Relaxed structures from a DFT study of Pt on Ti's site in BaTiO3 (P4mm)

They can include metastable forms and reference structures, such as a clean host or a free molecule. Learned potentials proposed many of the starting structures, and made any amorphous part.

A periodic cell (Ba12O36PtTi11, charge +3, net moment 3 μB), relaxed in DD-RSH-CAM with forces of up to 0.29 eV/Å left:
60
Lattice="-3.972 -7.944 -4.1134 3.972 -7.944 4.1134 -7.944 3.972 4.1134" pbc="T T T"
Ti -6.135 -6.003 -2.209
O -1.969 -11.909 -2.016
O -3.91 -9.867 -2.002
O -1.977 -7.863 -1.967
O -5.886 -7.847 -1.996
Pt -1.932 -5.908 -1.951
O -1.952 -3.949 -1.976
O -3.895 -5.931 -1.945
Ba -7.935 -4.014 -0.075
Ba 0.01 -7.954 0.023
Ba -3.977 -3.951 0.034
O -1.978 -13.898 0.114
O -5.963 -9.917 0.078
Ba -4.022 -7.981 0.07
O -9.927 -5.971 0.141
O -1.97 -5.936 0.055
O -5.963 -1.993 0.14
O -1.956 -1.956 0.148
O -1.986 -9.951 0.172
O -5.987 -5.938 0.165
Ti -6.023 -9.993 1.845
Ti -2.041 -10.025 1.948
Ti -9.955 -6.138 1.922
Ti -6.04 -5.984 1.938
Ti -5.897 -2.035 1.926
Ti -1.955 -2.039 1.934
Ti -2.061 -6.045 2.048
O -3.963 -13.892 2.055
O -5.933 -11.879 2.075
O -1.933 -11.925 2.119
O -7.859 -9.93 2.146
O -3.942 -9.927 2.131
O 0.045 -9.928 2.107
O 2.004 -7.955 2.097
O -5.949 -7.896 2.102
O -1.971 -7.876 2.092
O 0.058 -5.957 2.089
O -7.98 -5.896 2.123
O -3.91 -5.935 2.078
O -5.954 -3.936 2.112
O -1.947 -3.886 2.087
O -3.99 -1.957 2.073
O -5.955 0.058 2.07
O -7.929 -1.961 2.158
Ba -7.97 -7.924 4.043
Ba -3.985 -0.028 4.043
Ba -0.022 -7.983 4.061
Ba -3.982 -7.941 4.071
O -1.999 -5.957 4.14
Ba -4.002 -3.98 4.05
Ba -0.037 -3.992 4.055
Ba -7.943 -0.015 4.079
O -5.971 -5.953 4.255
O -5.932 -1.986 4.277
O -5.938 -9.914 4.36
Ti -2.083 -6.014 6.002
Ti -6.038 -5.93 6.042
Ti -6.033 -2.048 6.056
O -3.919 -5.946 6.181
Ba -4.009 -4.038 8.117
